DFT results

Experiment gives PtFe (P4/mmm) a formation enthalpy of -45.9 kJ/mol (give or take 0.02). At the MACE-MPA-0 (machine-learned potential) level, PtFe (Pm-3m) (remark: not the ground state) shows a formation energy of -0.07 eV/atom.
At the PBE level, defect stannite ZnIn2Se4 (I-42m) shows a formation energy of -0.60 eV/atom.